First-principles data

When an AlNb2B6(0001) slab (P6/mmm, #191) is calculated with r²SCAN, the surface energy is 1.34 J/m^2.

When cavoite (V3CaO7) is calculated with r2SCAN+U, the average volume per atom is 13.0 Å³ per atom. In the lab, it shows a volume of 13.02 Å³/atom (262 K, diffraction).

We ran r2SCAN+rVV10 on Pd2SrGe2 (I4/mmm, #139) and found that its mass density is 7.56 g/cc, its formation energy ΔEcp relative to the most competing phases is -33 meV per atom, its cohesive energy Ec is 4.53 eV per atom and its DOS(EF) is 0.54 per eV per atom.

When Al4ZnAs4Se (Pmn21, #31) is calculated with r²SCAN, the formation energy from the elements is -0.67 eV per atom.

When a Ni2Fe5(10-10) slab (R-3m, #166) is calculated with r²SCAN, the work function Φ is 4.19 eV.

We ran r2SCAN+U on CaFeO5As (C2/c, #15) and found that its net magnetization is 0.00 Bohr magnetons per atom.

We ran r²SCAN on a Ta4HfBa3O15(111) slab (Pc, #7) and found that its surface energy is 1.21 J/m^2.

When Sr16V12O39 (P1) is calculated with r2SCAN+U, the G-modulus is 89 GPa and the E is 222 GPa.

When BeMgSi2As4 (I-4, #82) is calculated with r²SCAN, the G-modulus is 44 GPa and the E is 109.2 GPa.

We ran r²SCAN on a MnGe(11-24) slab (P63/mmc, #194) and found that its work function Φ is 4.44 eV.

We ran HSE06 on AgAsTeO6 (P-31c) and found that its calculated bandgap energy is 2.11 eV.

When Ni3Th2P4 (P-4m2, #115) is calculated with r2SCAN, harmonic, the lowest Γ-point optical phonon frequency (r2SCAN, negative if imaginary) is -67 cm-1, the r2SCAN wavenumber of the highest optical mode at Γ excluding the non-analytical term is 355 cm-1, the lowest cell-doubling phonon frequency (r2SCAN, negative if imaginary) is -60 cm-1, the softest unstable phonon frequency calculated with the r2SCAN functional (negative, or 0 if there is none) is -67 cm-1 and the r²SCAN maximum phonon frequency ω_max is 361 cm-1.

We ran r2SCAN+rVV10 on ordered GeTe0.875Se0.125 (R3m, #160) and found that its G-modulus is 28 GPa and its E is 66 GPa.

When a GaNiTa4(211) slab (P4/nbm, #125) (no spin) is calculated with r²SCAN, the surface energy is 2.64 J/m^2.

When Al2LiTe3I (Cm, #8) is calculated with G0W0 with spin-orbit coupling, the calculated bandgap energy is 3.31 eV.

When RbV5Se8 (C2/m) (u: 3.9, double counting: fixed, bands: pbesol, kelvin: 600) is calculated with PBEsol+DMFT at 600 K with U = 3.9 eV and a fixed double counting, the magnetic-ion share of the DMFT DOS at the gap edge where that share is smaller (0 if gapless or if a wide band sets the gap) is 0.00 %.

When a BiCdP(021) slab (C2, #5) is calculated with r2SCAN+rVV10, the surface energy is 0.60 J/m^2.

We ran r²SCAN on SrOHF (P21/m, #11) and found that its average volume per atom is 13.7 Å³ per atom.

When CuP4S3Br (P-1, #2) is calculated with a photovoltaic cell's simulation (drift-diffusion, with HSE06's gap and AMSET on r2SCAN's bands), the laser power converter efficiency at a wavelength of 405 nm is 0.00 %.

We ran HSE06 on BiAg3Te3 (R-3, #148) and found that its calculated direct gap Eg^dir is 1.39 eV.

When Al2Fe3Ge (P-3m1, #164) is calculated with r²SCAN, the formation energy from the elements is -0.06 eV per atom.

When a Co12NdB6(0001) slab (R-3m, #166) is calculated with r²SCAN, the surface energy is 2.70 J/m^2.

We ran r²SCAN on the (110) surface of Ni4GeB (P21/m) (no spin) and found that its surface energy is 1.82 J/m^2.

When Bi2Ru2O7 (Fd-3m) (double counting: following, bands: pbesol, kelvin: 600) is calculated with PBEsol+DMFT at 600 K with no U on the anions, paramagnetic, the DMFT bandgap Eg in the PM phase is 0.0 eV, the largest screened local moment along one axis from paramagnetic DMFT is 0.22 Bohr magnetons and the maximum instantaneous local moment along a single axis (DMFT) is 1.56 Bohr magnetons.